Computed values

r2SCAN run on Mg5ZnO6 (C2/m) finished: lattice parameter a = 15.46 Å, length of lattice vector b = 2.977 Å, c-axis length = 5.154 Å
PBEsol run on rhombohedral chromium(III) selenide (R3̄) finished: lattice parameter a = 6.137 Å, c-axis length = 16.93 Å; vs measured: a = 6.25, c = 17.28 Å (diffraction)
r2SCAN run on rhombohedral ordered GaAs₀.₇₅Sb₀.₂₅ (R3m), Te substituting for As (site 2 of 3), substituted fraction x = 1/12 finished: lattice parameter a = 4.146 Å, c-axis length = 40.22 Å, average bond length at the dopant site (4 nearest neighbors) = 2.716 Å, volumetric strain based on volume per atom = 2.783 %
PBEsol run on cubic Ag₄OS (P4̄3m), F substituting for O, substituted fraction x = 1/4 finished: lattice parameter a = 5.045 Å, average bond length at the dopant site (4 nearest neighbors) = 2.220 Å, volumetric strain based on volume per atom = 2.761 %
PBE run on rhombohedral zinc metasilicate (R32) finished: lattice parameter a = 4.970 Å, c-axis length = 12.90 Å, crystallographic density D_x = 5.109 g/cc, ⟨d_NN⟩ = 1.853 Å, Si–neighbour distance averaged over the 6 closest atoms = 1.832 Å; vs measured: ZnSiO3 (amorphous): density = 3.86 g/cm³ (glass)
PBE run on SnGeO4 (I41/a) finished: lattice parameter a = 4.866 Å, c-axis length = 10.96 Å, crystallographic density D_x = 6.533 g/cc, ⟨d_NN⟩ = 1.853 Å, shortest interatomic contact = 1.803 Å
rev-vdW-DF2 run on monoclinic ordered WS₁.₅Se₀.₅ (Pm) finished: lattice parameter a = 5.547 Å, length of lattice vector b = 3.206 Å, c-axis length = 6.565 Å, crystallographic density D_x = 8.042 g/cc, ⟨d_NN⟩ = 2.436 Å, β angle of the conventional unit cell = 106.3 °
PBEsol run on tetragonal Co₃Ag₃Sb₂ (P4mm) finished: lattice parameter a = 3.957 Å, c-axis length = 7.974 Å
PBEsol run on trigonal LuGaO₃ (P3m1), Zr substituting for Lu, -3.6% biaxial strain in the (0001) plane (indexed on the ordered cell), 25% Zr doping finished: lattice parameter a = 3.184 Å, c-axis length = 7.207 Å, average bond length at the dopant site (6 nearest neighbors) = 2.101 Å, volumetric strain based on volume per atom = 6.729 %
LDA run on WMo2Si6 (C222) finished: lattice parameter a = 4.552 Å, length of lattice vector b = 7.878 Å, c-axis length = 6.541 Å
PBE run on InAlPSb (P3m1) finished: lattice parameter a = 4.252 Å, c-axis length = 7.131 Å, crystallographic density D_x = 4.381 g/cc, ⟨d_NN⟩ = 2.583 Å, shortest interatomic contact = 2.533 Å
rev-vdW-DF2 run on hexagonal HfReS₂Se₂ (P6̄m2), P substituting for Se, biaxially strained by +2.4% in the ordered crystal's own (0001) plane, 1 out of 8 finished: lattice parameter a = 3.525 Å, c-axis length = 12.07 Å, average bond length at the dopant site (3 nearest neighbors) = 2.530 Å, volumetric strain based on volume per atom = -1.560 %
PBEsol run on Sr2Pt2Cd (Immm) finished: lattice parameter a = 4.534 Å, length of lattice vector b = 5.876 Å, c-axis length = 9.088 Å, crystallographic density D_x = 9.296 g/cc, ⟨d_NN⟩ = 2.892 Å, shortest interatomic contact = 2.689 Å; vs measured: a = 4.56, b = 5.935, c = 9.187 Å (293 K, diffraction, on the paper's own axes)
PBE+D3(BJ) run on monoclinic TaWSSe₃ (Pm), As substituting for Se (site 5 of 6), 8.33% As substitution finished: lattice parameter a = 5.736 Å, length of lattice vector b = 3.302 Å, c-axis length = 12.61 Å, average bond length at the dopant site (3 nearest neighbors) = 2.632 Å, volumetric strain based on volume per atom = -0.526 %
r2SCAN run on rock-salt ZnO (Fm-3m) finished: lattice parameter a = 4.268 Å, crystallographic density D_x = 6.955 g/cc, ⟨d_NN⟩ = 2.134 Å, Zn–neighbour distance averaged over the 6 closest atoms = 2.134 Å; vs measured: a = 4.28 Å (rock-salt (NaCl), metastable, retained after pressure release, energy-dispersive X-ray diffraction), density = 6.91 g/cm³ (rock salt)
PBE+D3(BJ) run on InGaSe2 (P-6m2), Si substituting for Ga, 1 in 8 finished: lattice parameter a = 3.915 Å, c-axis length = 16.11 Å, average bond length at the dopant site (4 nearest neighbors) = 2.399 Å, volumetric strain based on volume per atom = 0.039 %
PBEsol run on VReSi₄, (100) thin film, film thickness ca. 8 Å, Miller indices {001} referred to the underlying tetragonal lattice finished: lattice parameter a = 3.133 Å, length of lattice vector b = 6.299 Å, ⟨d_NN⟩ = 2.503 Å, vertical distance between the top and bottom atoms = 6.317 Å
PBEsol run on cubic ordered Cs₀.₇₅Rb₀.₂₅F (Pm3̄m), Ba substituting for Rb, substituted fraction x = 1/4 finished: lattice parameter a = 5.953 Å, average bond length at the dopant site (6 nearest neighbors) = 2.594 Å, volumetric strain based on volume per atom = 3.549 %
PBEsol run on orthorhombic CdAs (Pbca) finished: lattice parameter a = 5.949 Å, length of lattice vector b = 7.796 Å, c-axis length = 8.005 Å, crystallographic density D_x = 6.703 g/cc, ⟨d_NN⟩ = 2.541 Å, shortest interatomic contact = 2.457 Å; vs measured: a = 5.993, b = 7.819, c = 8.011 Å (powder, X-ray diffraction, on the paper's own axes), density = 6.63 g/cm³ (orthorhombic)
PBE run on orthorhombic ordered Mg₀.₇₅Zn₀.₂₅F₂ (Pmmm) finished: lattice parameter a = 3.113 Å, length of lattice vector b = 6.674 Å, c-axis length = 6.687 Å
PBE run on MgZn3O4 (Amm2), Cu substituting for Zn (site 1 of 2), 1 in 12 finished: lattice parameter a = 3.269 Å, length of lattice vector b = 7.948 Å, c-axis length = 7.942 Å, average bond length at the dopant site (4 nearest neighbors) = 2.019 Å, volumetric strain based on volume per atom = -0.005 %
r2SCAN run on triclinic HfZrTi₂Si₄ (P1̄), Ge substituting for Si (next to 1 Hf, 2 Si, 4 Ti and 2 Zr), substituted fraction x = 1/16 finished: lattice parameter a = 5.152 Å, length of lattice vector b = 6.769 Å, c-axis length = 7.419 Å, average bond length at the dopant site (9 nearest neighbors) = 2.682 Å, volumetric strain based on volume per atom = 0.436 %
PBE run on cubic MoNiSi (F4̄3m) finished: lattice parameter a = 5.603 Å, crystallographic density D_x = 6.901 g/cc, ⟨d_NN⟩ = 2.426 Å, shortest interatomic contact = 2.426 Å
PBEsol run on orthorhombic Si₂CGe (Pmn2₁) finished: lattice parameter a = 3.381 Å, length of lattice vector b = 7.146 Å, c-axis length = 4.867 Å
PBE run on rhombohedral TaSiC₂ (R3m) finished: lattice parameter a = 3.214 Å, c-axis length = 16.70 Å
PBE run on tetragonal lutetium nickel borocarbide (I4/mmm) finished: lattice parameter a = 3.477 Å, c-axis length = 10.54 Å, crystallographic density D_x = 8.498 g/cc, ⟨d_NN⟩ = 1.849 Å, shortest interatomic contact = 1.493 Å; vs measured: a = 3.463 Å (298 K)
PBEsol run on cubic Li3Bi (Fm-3m), In substituting for Li (next to 4 Bi and 4 Li), 8.33% In finished: lattice parameter a = 6.862 Å, average bond length at the dopant site (8 nearest neighbors) = 3.069 Å, volumetric strain based on volume per atom = 8.645 %
r2SCAN run on matlockite-type BaFCl (P4/nmm), O substituting for F, 25% O finished: lattice parameter a = 4.461 Å, c-axis length = 7.115 Å, average bond length at the dopant site (4 nearest neighbors) = 2.677 Å, volumetric strain based on volume per atom = 1.154 %
PBE run on tetragonal Ga₃SbS₄ (I4/mmm) finished: lattice parameter a = 5.468 Å, c-axis length = 10.87 Å, crystallographic density D_x = 4.690 g/cc, ⟨d_NN⟩ = 2.710 Å, shortest interatomic contact = 2.691 Å
r2SCAN run on hexagonal TaNb₂N₃ (P6̄m2), O substituting for N (next to 6 Nb), 8.33% O substitution finished: lattice parameter a = 2.946 Å, c-axis length = 8.658 Å, average bond length at the dopant site (6 nearest neighbors) = 2.252 Å, volumetric strain based on volume per atom = 0.135 %
PBEsol run on rhombohedral barium manganate(V) (R3̄m) finished: lattice parameter a = 5.659 Å, c-axis length = 21.25 Å; vs measured: a = 5.711, c = 21.444 Å (295 K, diffraction)
PBEsol run on SrH2, (001) film, about 14 Å thick finished: lattice parameter a = 3.807 Å, length of lattice vector b = 6.229 Å, vertical distance between the top and bottom atoms = 12.92 Å